Within r2SCAN+SOC, the (100) face of alpha-ThSi2-type LaSi2 (8.5 Å thick) is found to have a calculated bandgap of 0.00 eV. As measured, bulk LaSi2 (tetragonal, I41/amd) has a band gap of 0 eV (a metal, no gap).
Within GW (G₀W₀@LDA), cuprite Cu2O is found to have a calculated bandgap of 1.30 eV. Measurements on it find an optical gap of 2.0 eV (cuprite, cubic Pn-3m, single crystal, 300 K, Cu K-edge RIXS).
The (110) face of tetragonal zircon VBiO4 (7.7 Å thick) was studied in PW91, where its ionization energy equals 7.43 eV.
The point defect Va_{Sc}^{0} in AlScIn2O6 [P-6m2] (40-site supercell) was studied in HSE03, where its calculated widest band gap in the vicinity of the Fermi level equals 1.970 eV, its calculated HOMO-LUMO energy gap ΔEHL equals 0.713 eV, its net μ_spin per cell equals 3 Bohr magnetons and its largest local magnetic moment (spin contribution) equals 0.639 Bohr magnetons.
The point defect Zn_{Mg} (site 1 of 4) in Mg7Li [P-6m2] (1 out of 28) was studied in GGA-PBEsol, where its unit-cell parameter a equals 3.166 Å, its unit-cell edge length c equals 20.01 Å, its ⟨dNN⟩ (dopant site, 12-fold coordination) equals 3.096 Å and its volume change per atom equals -1.615 %.
Within GGA-PBEsol, the (11-20) face of NiCoAsSb [P3m1] (5.6 Å thick) is found to have a mean density of states in a window of roughly ±0.2 eV centred on EF of 0.625 states/eV per atom.
Within GGA-PBEsol, CuAu-ordered Ga2AsP is found to have a Hill-averaged shear modulus GH of 48.15 GPa, a VRH Young's modulus of 119.5 GPa, a formation energy referenced to the F-43m phases of GaAs and GaP of 8.255 meV per atom, an isotropic Poisson ratio (VRH) of 0.241, a longitudinal sound velocity vl (polycrystalline) of 5.438 km s⁻¹ and a speed of sound (shear waves, polycrystal) of 3.175 km s⁻¹.
Within r²SCAN, the (001) face of diamond cubic Si [Fd-3m] (film thickness: 8.2 Å, termination: H) is found to have an electron affinity (EA) of 3.59 eV.
Al6As5P [P31m] was studied in r²SCAN (remark: doubtful: it includes the strain energy of another functional's geometry), where its E_f equals -0.65 eV atom⁻¹.
WTiCN [P3m1] was studied in HSEsol, where its largest local magnetic moment (spin contribution) equals 0.726 Bohr magnetons.
Within PBEsol+D3(BJ), the (11-20) face of CuAu [P-6m2] (8.6 Å thick) is found to have a work function Φ of 4.59 eV.
Within GGA-PBEsol, CrFeB2 [Pmc21] is found to have a unit-cell parameter a of 2.911 Å, a b lattice parameter of 4.078 Å, a unit-cell edge length c of 5.436 Å, a theoretical density of 6.663 g/cm³, a mean nearest-neighbor separation of 1.953 Å and a shortest interatomic distance of 1.775 Å.
Within GGA-PBEsol, the (100) surface of Cd5S4Se [Imm2] (4.2 Å film) is found to have an ionization energy of 5.89 eV.
The (11-20) face of AlGaAsSb [R3m] (8.3 Å thick) was studied in LDA, where its mean nearest-neighbor separation equals 2.473 Å, its film thickness (nucleus to nucleus) equals 7.107 Å and its shortest interatomic distance equals 2.412 Å.
A freestanding sheet of 4Ha-NbSe2 (2-layer) was studied in r²SCAN, where its work function Φ equals 5.73 eV. As measured, NbSe2 (P63/mmc) has a work function of 5.9 eV.
The point defect Hf_{V} in V2Ta [I4_1/amd] (6.25% Hf doping, -1.5% biaxial strain in the (001) plane) was studied in GGA-PBEsol, where its unit-cell parameter a equals 4.908 Å, its unit-cell edge length c equals 7.326 Å, its ⟨dNN⟩ (dopant site, 6-fold coordination) equals 2.594 Å and its volume change per atom equals 1.497 %.
A sheet of Sn3SSe5 [Cm] (2 layers) was studied in PBE+D3(BJ) (remark: doubtful), where its electron affinity (EA) equals 5.21 eV.
A sheet of SnPtS2Se2 [P2/m] (2 layers) was studied in HSE06@PBE, where its calculated bandgap equals 1.82 eV.
Within PBE+D3(BJ), Zn2HgSe3 [Imm2] (remark: doubtful: it includes the strain energy of another functional's geometry) is found to have an E_f of -0.48 eV atom⁻¹.
The (100) face of Zn5S2Se2Te [I-4m2] (8.1 Å thick) was studied in GGA-PBE, where its mean nearest-neighbor separation equals 2.395 Å, its film thickness (nucleus to nucleus) equals 6.858 Å and its shortest interatomic distance equals 2.300 Å.
The (110) face of NaI [Fm-3m] (11.3 Å thick) was studied in HSEsol, where its calculated bandgap equals 4.15 eV. Experimentally, bulk NaI (Fm-3m) has a band gap of 5.9 eV.
The point defect S_{Mo}^{0} (site 2 of 2) in Mo2WTaS8 [Pmm2] (24-site supercell) was studied in PBE+D3(BJ), where its mean density of states in a window of roughly ±0.4 eV centred on EF equals 0.369 states/eV per atom.
AlInPSb [Pmm2] was studied in GGA-PBE, where its unit-cell parameter a equals 4.245 Å, its b lattice parameter equals 4.321 Å and its unit-cell edge length c equals 6.097 Å.
Within GFN1-xTB (tight binding), the point defect P_{C} in Ge2SiC [Pmm2] (12.5% P doping) (remark: doubtful: the cells may differ in a second way, such as a distortion that only some of them made, so their differences needn't come from the stated change) is found to have a mean density of states in a window of roughly ±0.4 eV centred on EF of 0.100 states/eV per atom.